First-principles data

r2SCAN+rVV10 gives AuWSiTe3 in P-1 (no spin) a ρ$_{calc}$ of 8.25 g/cc, a cohesive energy (E$_{coh}$) of 4.15 eV per atom and a density of states at the Fermi level of 0.163 per eV per atom.

DFT-r2SCAN gives MnFeGe$_{2}$ in Pmm2, orthorhombic a heat of formation of -0.06 eV per atom.

DFT-r2SCAN gives TiNi$_{6}$Si in Fm$\bar{3}$m, cubic a ρ$_{calc}$ of 8.17 g/cc, a cohesive energy (E$_{coh}$) of 5.06 eV per atom and a density of states at the Fermi level of 0.252 per eV per atom.

r2SCAN+rVV10 gives Tl2PdTe2 in Pbam a rigidity modulus of 11 GPa and an E of 29 GPa.

r2SCAN+U gives MnO in I$\bar{4}$m2, tetragonal a total magnetic moment per atom of 0.00 μB/atom.

Measurements on CdAs2 (I4122) find a formation enthalpy of -23.4 kJ/mol (emf of a molten-salt cell). r2SCAN+rVV10 gives CdAs$_{2}$ in I4$_{1}$22, tetragonal a heat of formation of -0.13 eV per atom.

DFT-r2SCAN predicts that a (101)-oriented Co$_{3}$NiAlSi$_{3}$ surface in P1, triclinic (NM calculation) has a specific surface energy of 2.29 J m-2.

r2SCAN+U predicts that YCoB$_{2}$O$_{6}$ in Pbcn, orthorhombic (NM calculation) has a cell volume per atom of 8.6 Å³ per atom.

r2SCAN+DMFT at 600 K with a fixed double counting, paramagnetic gives HfNbMn3Ga in P63mc (double counting: fixed, bands: r2scan, kelvin: 600) an E$_{g}$ (DMFT, paramagnetic) of 0.0 eV, a largest long-time local moment (z component, paramagnetic DMFT) of 1.01 μ_B and a largest unscreened (instantaneous) local moment along one axis within DMFT of 2.28 μ_B.

DFT-r2SCAN predicts that ZnAlN in Cc, monoclinic has a ρ$_{calc}$ of 4.78 g/cc, a decomposition energy ΔE$_{d}$ (compound minus competing phases) of 79 meV per atom, a cohesive energy (E$_{coh}$) of 4.29 eV per atom and a density of states at the Fermi level of 0.10 per eV per atom.

When AgVO3 (C2/c) is measured, the volume is 14.08 Å³/atom (diffraction). r2SCAN+rVV10 predicts that α-AgVO$_{3}$ has a cell volume per atom of 13.6 Å³ per atom.

DFT-r2SCAN predicts that TiCoGe in Pnma, orthorhombic has a cell volume per atom of 13.7 Å³ per atom.